Simulation summary

With HSE, we obtain for ordered Sn0.25Si0.625Ge0.125 (Pm) a calculated band-gap energy of 0.60 eV.

As measured, unstrained GaN (hexagonal, P63mc) has a band gap of 3.4 eV. Calculations on wurtzite GaN (P63mc) (+3% biaxial strain in the (11-20) plane, other dimensions held) with DD-r²SCANH yield a calculated band-gap energy of 3.03 eV.

Experimentally, MgO2 (Pa-3) has an optical gap of 4.41 eV (nanostructure, UV-Vis absorption). Calculations on magnesium peroxide (Pa-3) (under biaxial strain of -1.5% in the (001) plane) with RS-DDH yield a calculated band-gap energy of 8.22 eV.

Calculations on V3W5 (Im-3m) (lattice fixed to that of Ta3W5) with GGA-PBEsol yield a calculated band-gap energy of 0.00 eV.

Calculations on NiAu7 (Fm-3m) with HISS yield a calculated band-gap energy of 0.00 eV.

Calculations on ordered Mg0.5Hg0.5GeP2 (I-4) with DSH yield a calculated band-gap energy of 1.83 eV.

Calculations on CuSiS3 (Pmma) with HISS yield a calculated band-gap energy of 0.00 eV.

Calculations on Y2ScRh3Ni3In3 (Imm2) (under biaxial strain of +0.5% in the (010) plane) with rev-vdW-DF2 yield a calculated band-gap energy of 0.00 eV.

Calculations on SrPtTeO6 (P312) (-4.5% biaxial strain in the (0001) plane) with r²SCAN yield a calculated band-gap energy of 3.20 eV.

When unstrained NbO (Pm-3m) is measured, the band gap is 0 eV (a metal, no gap). With DFT-LDA, we obtain for niobium monoxide (Pm-3m) (-1% [111] uniaxial strain) a calculated band-gap energy of 0.00 eV.

Calculations on BaMnSO (P21/m) with r²SCAN+rVV10 yield a calculated band-gap energy of 2.00 eV.

Calculations on hexabromodisilane (R-3) (P = 2 GPa) with GW (G₀W₀@HSE06) yield a calculated band-gap energy of 6.68 eV.